DFT results

Q: What does LDA give for WMoSTe3 [P3m1] (-2% uniaxial strain along [1-100])?
A: The computed lowest direct bandgap is 0.709 eV.

Task: estimate the SCAN result for Ga8N5P3 [P3m1].
Answer: DOS near E_F (about ±0.4 eV) 0.255 states/eV per atom

Q: What does optB88-vdW give for CuTaS3 [Pnma] (+2% biaxial strain in the (001) plane)?
A: The direction-averaged hole mass m_h (harmonic mean) is 1.272 m0.

Task: estimate the LDA result for Sn3S2Se4 [P-3m1] (remark: doubtful: it includes the strain energy of another functional's geometry).
Answer: heat of formation -0.4 eV/atom

Q: What does r²SCAN+rVV10 give for GdRu2Ge2 [I4/mmm]?
A: The DOS near E_F (about ±0.2 eV) is 0.510 states/eV per atom, the near-E_F spin polarization is -4.62 % and the maximum atom-resolved spin moment is 6.832 Bohr magnetons.

Q: What does GGA-PBE give for Ta2Se3 [P2_1/m]?
A: The heat of formation is -0.7 eV/atom.

Q: What does GGA-PBE give for Sr2RuTiO6 [P4/mmm] (+0.8% biaxial strain in the (001) plane)?
A: The cell length a is 3.963 Å, the length of lattice vector c is 7.908 Å, the D_calc is 5.618 g/cm^3, the average nearest-neighbor distance is 2.128 Å, the minimum first-shell distance around Sr is 2.772 Å and the maximum distance from Sr to its first-shell neighbors is 2.827 Å.

Q: What does HSE give for an isolated sheet of HfVSe4?
A: The magnetic moment per atom is 0.2 Bohr magnetons per atom.

As measured, unstrained CsO2 (CaC2 type, I4/mmm) has a = 6.29 Å (larger face-centred tetragonal cell). As measured, unstrained CsO2 (tetragonal, I4/mmm) has a density of 3.77 g/cm³ (298 K).
Q: What does r²SCAN give for tetragonal CsO2 [I4/mmm] (+1% biaxial strain in the (001) plane)?
A: The cell length a is 4.413 Å, the length of lattice vector c is 7.230 Å, the D_calc is 3.890 g/cm^3, the average nearest-neighbor distance is 1.869 Å and the strain along the (001) plane normal is -0.144 %.

Task: estimate the GFN1-xTB (tight binding) result for GeSi4C4Sn [Imm2] (+1% biaxial strain in the (001) plane).
Answer: DOS near E_F (about ±0.2 eV) 0.179 states/eV per atom, energy difference ΔE with respect to the unstrained lattice 2.101 meV per atom and average in-plane normal stress (+ tensile, − compressive) 2.532 GPa

Q: What does GGA-PBE give for ScNbFe4 [P-6m2] (at 5 gigapascals)?
A: The cell length a is 4.823 Å, the length of lattice vector c is 7.850 Å, the D_calc is 7.587 g/cm^3, the average nearest-neighbor distance is 2.531 Å, the minimum first-shell distance around Fe is 2.379 Å and the maximum distance from Fe to its first-shell neighbors is 2.443 Å.

Task: estimate the HSE06@PBE result for YGa2Al3N6 [P3m1] (+2% equibiaxial strain in (11-20)).
Answer: computed electronic band gap 3.0 eV

Task: estimate the GGA-PBE result for TiZr2O6 [Immm] (at 3 gigapascals).
Answer: lowest optical-branch frequency at the BZ center (negative for an imaginary mode) -201.9 1/cm

As measured, GeO2 (phase not stated) has a formation enthalpy of -535 kJ/mol, or -1.85 eV/atom.
Task: estimate the MACE-MPA-0+D3(BJ) (machine-learned potential) result for GeO2 [Ima2].
Answer: heat of formation -1.8 eV/atom

Q: What does r²SCAN give for HfZr2SiO8 [Amm2] (on the lattice of HfZr2TiO8) (remark: doubtful)?
A: The direction-averaged hole mass m_h (harmonic mean) is 2.911 m0.

Task: estimate the GGA-PBE result for MgZnO2 [Cm] (remark: doubtful).
Answer: direction-averaged hole mass m_h (harmonic mean) 0.827 m0

Task: estimate the PET-MAD-S 1.6+D3(BJ) (machine-learned potential) result for Cd4HgS5 [Imm2] (+2% equibiaxial strain in (001)) (remark: without LO-TO splitting).
Answer: highest-frequency Γ mode without LO–TO splitting 291 1/cm

Q: What does GGA-PBEsol give for LaCu2AlO4 [C2/m] (at 5 gigapascals)?
A: The cell length a is 11.27 Å, the lattice constant b is 3.198 Å, the length of lattice vector c is 5.881 Å, the D_calc is 5.646 g/cm^3, the average nearest-neighbor distance is 1.877 Å and the minimum first-shell distance around Al is 1.852 Å.

Q: What does GGA-PBE give for an isolated sheet of ZrTiTe4 (+2.4% equibiaxial in-plane strain)?
A: The workfunction is 4.9 eV.

Q: What does PBE0 give for GaAlPSb [Pm]?
A: The computed lowest direct bandgap is 1.556 eV.

Task: estimate the PET-OMat-S (machine-learned potential) result for TaNbBi2 [Imm2].
Answer: compression modulus 110 GPa

Task: estimate the GGA-PBE result for SnGeSiS6 [Cc].
Answer: computed lowest direct bandgap 1.872 eV

Task: estimate the PET-MAD-S 1.6 (machine-learned potential) result for Zn2Ag3In3 [P-6m2] (remark: without LO-TO splitting).
Answer: highest-frequency Γ mode without LO–TO splitting 166 1/cm

Q: What does GGA-PBE give for Sc7GaN8 [C2/m]?
A: The heat of formation is -1.6 eV/atom.

Q: What does optB88-vdW give for W2Mo2Se3Te5 [P3m1]?
A: The direction-averaged hole mass m_h (harmonic mean) is 0.741 m0.

Task: estimate the PET-MAD-S 1.6 (machine-learned potential) result for In4ScAlN6 [P3m1].
Answer: modulus of rigidity (Hill average) 57.96 GPa, VRH Young's modulus 153.7 GPa, C11 229.7 GPa, C12 108.8 GPa, C13 100.8 GPa and C33 245.4 GPa

Task: estimate the r²SCAN+rVV10 result for CrZrCN [R3m] (-0.5% equibiaxial strain in (0001)) (remark: not the ground state).
Answer: magnetic moment per atom 0.7 Bohr magnetons per atom

Q: What does r²SCAN give for CrPb [P63/mmc] (remark: not the ground state)?
A: The computed electronic band gap is 0.0 eV.

Task: estimate the GGA-PBEsol result for Mg2Zn3O5 [R3m].
Answer: cell length a 3.232 Å, length of lattice vector c 39.31 Å, D_calc 4.549 g/cm^3 and average nearest-neighbor distance 1.970 Å

Task: estimate the GGA-PBEsol result for PtPdTe4 [P2_1/c] (ε = +2.4% along [001], all other strain components zero).
Answer: energy difference ΔE with respect to the unstrained lattice 5.520 meV per atom and longitudinal stress in uniaxial tension (+) or compression (−) 2.984 GPa

Q: What does HSE06@PBE give for GaB2N3 [Imm2]?
A: The computed electronic band gap is 4.2 eV.

In experiments on RhBi2 (P21/c), a = 6.921, b = 6.795, c = 6.961 Å (on the paper's own axes) and the density is 12.06 g/cm³ (α, powder, 293 K, annealed at 250 C, immersion in CCl4).
Q: What does GGA-PBEsol give for RhBi2 [P2_1/c]?
A: The cell length a is 6.910 Å, the lattice constant b is 6.819 Å, the length of lattice vector c is 6.965 Å, the D_calc is 11.88 g/cm^3, the average nearest-neighbor distance is 2.699 Å and the interaxial angle β in the conventional cell is 117.5 deg.